| compound | symmetry | lab value | functional | remark | result |
|---|---|---|---|---|---|
| KCuTi2Se4 | R-3m | - | DFT-r2SCAN | - | largest local moment 0.84 μB; magnetization 0.00 T; modulus of the electron spin polarization P(EF) 0.0 %; energy change from FM to the most stable non-FM ordering 0.0 meV per magnetic atom |
| MgVI4 | R-3m | - | r²SCAN+rVV10 | the magnetic order is undecided | largest local moment 2.70 μB; magnetization 0.18 T; energy change from FM to the most stable non-FM ordering 0.0 meV per magnetic atom |
| Sr2MoO4 | Immm | - | r²SCAN+U | - | largest local moment 1.01 μB; magnetization 0.00 T; modulus of the electron spin polarization P(EF) 0.0 % |
| CaFeVO5 | C2/c | - | DFT-r2SCAN | - | largest local moment 3.65 μB; magnetization 0.00 T; energy change from FM to the most stable non-FM ordering -231 meV per magnetic atom |
| cesium hexabromotungstate(V) | R-3 | - | r²SCAN+rVV10 | - | largest local moment 0.66 μB; magnetization 0.00 T; energy change from FM to the most stable non-FM ordering -3 meV per magnetic atom |
| KTiSb | P4/nmm | - | r²SCAN+rVV10 | the magnetic order is undecided | largest local moment 1.47 μB; magnetization 0.27 T; modulus of the electron spin polarization P(EF) 97 %; energy change from FM to the most stable non-FM ordering 0.3 meV per magnetic atom |
| Cs4Fe4O9 | P-3 | - | r²SCAN+rVV10 | - | largest local moment 3.44 μB; magnetization 0.00 T; energy change from FM to the most stable non-FM ordering -411 meV per magnetic atom |
| Na2FeScO4 | R-3m | - | r²SCAN+U | the magnetic order is undecided | largest local moment 4.04 μB; magnetization 0.65 T; energy change from FM to the most stable non-FM ordering 0.0 meV per magnetic atom |
| Ni2FeSe4 | Fd-3m | - | DFT-r2SCAN | - | largest local moment 3.22 μB; magnetization 0.15 T; modulus of the electron spin polarization P(EF) 53 %; energy change from FM to the most stable non-FM ordering 129 meV per magnetic atom |
| USbTe | P4/nmm | ordered moment = 1.93 μB (tetragonal P4/nmm, single crystal, for U, magnetization), saturation moment per atom = 0.64 μB (5 K, spontaneous moment from easy-axis magnetisation) | r²SCAN+rVV10 | the magnetic order is undecided | largest local moment 2.60 μB; magnetization 0.37 T; modulus of the electron spin polarization P(EF) 76 %; energy change from FM to the most stable non-FM ordering 2 meV per magnetic atom |
| MnFe2SnS6 | P-3m1 | - | DFT-r2SCAN | - | largest local moment 4.00 μB; magnetization 0.00 T; energy change from FM to the most stable non-FM ordering -352.4 meV per magnetic atom |
| BiCuF6 | R-3 | - | DFT-r2SCAN | - | largest local moment 1.18 μB; magnetization 0.00 T; energy change from FM to the most stable non-FM ordering -34 meV per magnetic atom |